First-principles data

| Formula | Symmetry | System | Theory | Remark | Result | expt. |
|---|---|---|---|---|---|---|
| BiInS3 | P21/m | -0.8% biaxial strain in the (010) plane | DFT (r2SCAN) | doubtful: two programs disagree under PBEsol | cell parameter along the c axis 9.953 Å | - |
| PbTi$_2$O$_5$ | Pmmn | pressure: 1.5 GPa | DFT (r2SCAN) | doubtful: two programs disagree under PBEsol | cell parameter along the c axis 4.735 Å | - |
| δ′-Ti$_2$N | I4$_1$/amd | under biaxial strain of -1% in the (100) plane | DFT (r2SCAN) | - | cell parameter along the c axis 8.765 Å; crystallographic density D$_x$ 4.898 g/cm3; average nearest-neighbor distance 2.036 Å; smallest first-neighbour distance of nitrogen 2.036 Å; longest N–neighbour distance in the first coordination sphere 2.083 Å; out-of-plane strain ε$_⊥$ for the (100) orientation 0.608 % | unstrained Ti2N (P42/mnm): density 4.913 g/cm³ (X-ray density); unstrained Ti2N (α, tetragonal, I41/amd): a = 4.14, c = 8.805 Å |
| LaK₂RbCl₆ | R3 | - | DFT (r2SCAN) | doubtful: two programs disagree under PBEsol | cell parameter along the c axis 20.35 Å | - |
| Ba2As | I4/mmm | +3% biaxial strain in the (100) plane | DFT-PBEsol | - | cell parameter along the c axis 18.33 Å; crystallographic density D$_x$ 5.183 g/cm3; average nearest-neighbor distance 3.408 Å; smallest first-neighbour distance of barium 3.384 Å; longest Ba–neighbour distance in the first coordination sphere 3.625 Å; out-of-plane strain ε$_⊥$ for the (100) orientation -1.336 % | unstrained Ba2As (I4/mmm): a = 5.13, c = 17.36 Å (diffraction) |
| CuCd$_2$GaSe$_4$ | I$\bar{4}$ | under biaxial strain of -3.6% in the (110) plane | hybrid DFT (HSE06) | - | cell parameter along the c axis 11.24 Å; crystallographic density D$_x$ 5.745 g/cm3; average nearest-neighbor distance 2.456 Å; smallest first-neighbour distance of gallium 2.395 Å; longest Ga–neighbour distance in the first coordination sphere 2.417 Å; out-of-plane strain ε$_⊥$ for the (110) orientation 3.304 % | - |
| CaZnGe | P6$_3$mc | pressure: 0.5 GPa | DFT-PBEsol | doubtful | cell parameter along the c axis 7.350 Å | - |
| Mg2CdZn3O6 | P3m1 | -0.8% biaxial strain in the (10-10) plane | DFT (r2SCAN) | - | cell parameter along the c axis 14.93 Å; crystallographic density D$_x$ 6.264 g/cm3; average nearest-neighbor distance 2.127 Å; smallest first-neighbour distance of zinc 2.114 Å; longest Zn–neighbour distance in the first coordination sphere 2.172 Å; out-of-plane strain ε$_⊥$ for the (10$\bar{1}$0) orientation 0.673 % | - |
| Ti$_3$ReNi$_2$ | P4/mmm | under uniaxial strain of -1.5% in the [100] direction | DFT (r2SCAN) | - | cell parameter along the c axis 8.839 Å; crystallographic density D$_x$ 8.901 g/cm3; average nearest-neighbor distance 2.609 Å; smallest first-neighbour distance of nickel 2.582 Å; longest Ni–neighbour distance in the first coordination sphere 3.100 Å; average lateral strain 0.545 % | - |
| Sc$_4$Co | I4/m | under biaxial strain of -0.5% in the (100) plane | DFT (r2SCAN) | - | cell parameter along the c axis 3.207 Å; crystallographic density D$_x$ 3.807 g/cm3; average nearest-neighbor distance 2.687 Å; smallest first-neighbour distance of cobalt 2.678 Å; longest Co–neighbour distance in the first coordination sphere 2.700 Å; out-of-plane strain ε$_⊥$ for the (100) orientation 0.691 % | - |
| wurtzite BeO | P6$_3$mc | under biaxial strain of -2% in the (10$\bar{1}$0) plane | DFT (r2SCAN) | - | cell parameter along the c axis 4.282 Å; crystallographic density D$_x$ 3.127 g/cm3; average nearest-neighbor distance 1.625 Å; smallest first-neighbour distance of beryllium 1.625 Å; longest Be–neighbour distance in the first coordination sphere 1.639 Å; out-of-plane strain ε$_⊥$ for the (10$\bar{1}$0) orientation 0.967 % | unstrained BeO (P63mc): density 3 g/cm³ (fiber); unstrained BeO (wurtzite, P63mc): a = 2.698, c = 4.376 Å |
| PbO$_2$ | I4$_1$/amd | under biaxial strain of +1.5% in the (100) plane | DFT (r2SCAN) | - | cell parameter along the c axis 10.91 Å; crystallographic density D$_x$ 8.124 g/cm3; average nearest-neighbor distance 2.166 Å; smallest first-neighbour distance of lead 2.164 Å; longest Pb–neighbour distance in the first coordination sphere 2.207 Å; out-of-plane strain ε$_⊥$ for the (100) orientation -1.186 % | unstrained PbO2 (P42/mnm): density 9.37 g/cm³ (298 K) |
| Mn$_2$B | I4/mcm | under biaxial strain of +2% in the (100) plane | DFT (r2SCAN) | - | cell parameter along the c axis 4.152 Å; crystallographic density D$_x$ 7.622 g/cm3; average nearest-neighbor distance 2.123 Å; smallest first-neighbour distance of boron 2.076 Å; longest B–neighbour distance in the first coordination sphere 2.172 Å; out-of-plane strain ε$_⊥$ for the (100) orientation -1.509 % | unstrained Mn2B (CuAl2 type, I4/mcm): a = 5.148, c = 4.208 Å (X-ray diffraction); unstrained Mn2B (tetragonal, I4/mcm): density 7.2 g/cm³ (298 K) |
| Bi$_2$O$_2$Se | I4/mmm | under biaxial strain of +1% in the (100) plane | hybrid DFT (HSE06) | - | cell parameter along the c axis 12.37 Å; crystallographic density D$_x$ 9.429 g/cm3; average nearest-neighbor distance 2.504 Å; smallest first-neighbour distance of oxygen 2.304 Å; longest O–neighbour distance in the first coordination sphere 2.321 Å; out-of-plane strain ε$_⊥$ for the (100) orientation -0.695 % | unstrained Bi2O2Se (tetragonal layered, I4/mmm): a = 3.88, c = 12.16 Å |
| Ca$_4$AsSeSCl | I$\bar{4}$m2 | under uniaxial strain of -1% in the [100] direction | DFT (r2SCAN) | - | cell parameter along the c axis 11.87 Å; crystallographic density D$_x$ 3.165 g/cm3; average nearest-neighbor distance 2.866 Å; smallest first-neighbour distance of selenium 2.892 Å; longest Se–neighbour distance in the first coordination sphere 3.048 Å; average lateral strain 0.169 % | - |
| LiTeO3F | C2/m | - | r2SCAN+D3(BJ) | doubtful: two programs disagree under rVV10 | cell parameter along the c axis 4.472 Å | - |
| YCo$_2$P$_2$ | I4/mmm | under biaxial strain of -1.6% in the (100) plane | DFT (r2SCAN) | - | cell parameter along the c axis 9.198 Å; crystallographic density D$_x$ 6.645 g/cm3; average nearest-neighbor distance 2.349 Å; smallest first-neighbour distance of cobalt 2.199 Å; longest Co–neighbour distance in the first coordination sphere 2.230 Å; out-of-plane strain ε$_⊥$ for the (100) orientation 0.854 % | - |
| WNi4 | I4/m | +2.4% uniaxial strain along [110] | DFT (r2SCAN) | - | cell parameter along the c axis 3.468 Å; crystallographic density D$_x$ 12.15 g/cm3; average nearest-neighbor distance 2.491 Å; smallest first-neighbour distance of tungsten 2.501 Å; longest W–neighbour distance in the first coordination sphere 2.589 Å; average lateral strain -0.792 % | unstrained WNi4 (tetragonal b.c., ordered, I4/m): a = 5.73, c = 3.553 Å (X-ray diffraction) |
| gamma-H$_4$NBr | P4/nmm | under uniaxial strain of +0.75% in the [100] direction | HSE06+D3 | - | cell parameter along the c axis 4.107 Å; crystallographic density D$_x$ 2.411 g/cm3; average nearest-neighbor distance 1.254 Å; smallest first-neighbour distance of hydrogen 1.032 Å; longest H–neighbour distance in the first coordination sphere 1.032 Å; average lateral strain -0.223 % | unstrained H4NBr (P4/nmm): a = 5.826, c = 4.136 Å (diffraction); unstrained H4NBr (solid, Pm-3m): density 2.4314 g/cm³ (single crystal, 300 K) |
| MgNbVO2F8 | Cm | - | r2SCAN+D3(BJ) | doubtful: two programs disagree under rVV10 | cell parameter along the c axis 7.590 Å; ⟨d$_{NN}$⟩ for V 1.549 Å | - |
| CrMn$_2$Ni | P4/mmm | under uniaxial strain of -0.75% in the [100] direction | DFT (r2SCAN) | doubtful | cell parameter along the c axis 5.823 Å; crystallographic density D$_x$ 7.011 g/cm3; average nearest-neighbor distance 2.556 Å; smallest first-neighbour distance of nickel 2.541 Å; longest Ni–neighbour distance in the first coordination sphere 3.013 Å; average lateral strain 0.296 % | - |
| Mg$_2$Zn$_3$Al | R$\bar{3}$m | under biaxial strain of +1.6% in the (0001) plane | DFT (r2SCAN) | doubtful: the k-mesh, or the interpolation on it, may be too coarse | cell parameter along the c axis 12.59 Å; smallest first-neighbour distance of zinc 2.595 Å; out-of-plane strain ε$_⊥$ for the (0001) orientation -1.436 % | - |
| CuBi$_2$CrO$_6$ | C2/m | - | DFT (r2SCAN) | doubtful: two programs disagree under PBEsol | cell parameter along the c axis 5.189 Å | - |
| ordered HgSe$_{0.25}$Te$_{0.75}$ | P$\bar{4}$m2 | - | DFT (r2SCAN) | doubtful: two programs disagree under PBEsol | cell parameter along the c axis 12.90 Å | - |